crystal  space group  system  experiment  theory  remark  calculated Eg (direct) [eV]
CSi₃O₈  C2/m  -  -  DFT-HSE06  -  4.923
ordered Mg₂Hf₀.₅Ti₀.₅O₄  C2/m  -  -  HSE06+D3(BJ)  -  4.701
ScInN2  P-3m1  -  -  DFT-PBE  -  1.161
β-GaS  P63/mmc  +4.5% biaxial strain in the (0001) plane  unstrained GaS (P63/mmc): smallest direct gap 2.83 eV (single crystal, 298 K, E0 reflection peak at zone centre, possibly excitonic, same for both polarizations)  PBE+D3(BJ)  -  0.670
ZrSiO4  I41/amd  -4.5% uniaxial strain along [110]  -  PBE0@PBE  -  7.759
Sn2BiNbO6  Amm2  -  -  HSE06@PBE  -  3.479
α-sodium molybdate  -  +1% uniaxial strain parallel to [001]  unstrained Na2MoO4 (Fd-3m): optical gap 4.57 eV (absorption edge from [F(R)hv]^2 plot, UV-Vis diffuse reflectance)  HSE06@PBE  -  6.345
wurtzite gallium antimonide  -  -  GaSb (P63mc): band gap 0.84 eV (nanostructure, monochromated valence EELS onset)  DFT-PBE  doubtful: the gap is so narrow that the bands may be crossed or inverted  0.064
W2SSe3  C2/m  +3% shear strain between [010] and [100]  -  HSE06@PBE  -  1.786
tetragonal calcium chloride  -  at 6 GPa  CaCl2 (Pnnm) at ambient pressure: band gap 10.5 eV (single crystal, XPS and quantum yield)  B3LYP  -  7.233
chalcopyrite ZnGeP2  I-42d  -  smallest direct gap 2.37 eV (chalcopyrite, 300 K, A transition, pseudodirect material)  HSE06@PBE  -  2.046
InSn₂NbO₆  P4/mmm  -  -  HSE06@PBE  -  2.715
LiVS3  R3c  on the lattice of LiNbS3  -  DFT-PBE  -  0.840
zinc metatitanate  R3c  in the unit cell of ZnZrO₃  unstrained ZnTiO3 (R-3): band gap 3.1 eV  PW91  -  3.215
ordered Cd₀.₅Hg₀.₅ZrS₃  R32  biaxial ε∥ = +1.6%, (0001) plane  -  PBE0@PBE  -  2.787
ordered InTe₀.₅Se₀.₂₅S₀.₂₅  -  two-dimensional structure, uniaxial strain of -0.75% parallel to the shortest primitive vector  -  HSE06@PBE  -  1.569
In4AsSb3  P-43m  on the lattice of Ga4AsSb3  -  DFT-r2SCAN  -  0.744
ordered Sc₀.₅Al₀.₅N  P4/mmm  -  -  GW (G0W0 from PBE)  -  1.640
CuGaAsCl  I212121  -  -  DFT-HSE06  doubtful: the step to a band edge, which was taken from another method's bands, may not hold here  1.375
In2ClI  Amm2  -  -  DFT (LDA)  -  1.155
ordered In₀.₂₅Ga₀.₂₅Al₀.₅N  Pm  under biaxial strain of +2.25% in the (010) plane, other dimensions fixed  -  HSE06@PBE  -  2.508
rutile germania  -  -  band gap 4.68 eV (rutile)  DFT-HSE06  -  3.737
GeZrO₃  Amm2  -  -  DFT-r2SCAN  -  3.358
YLuO₃  P3m1  biaxial ε∥ = -2%, (0001) plane  -  PBE0@PBE  -  6.722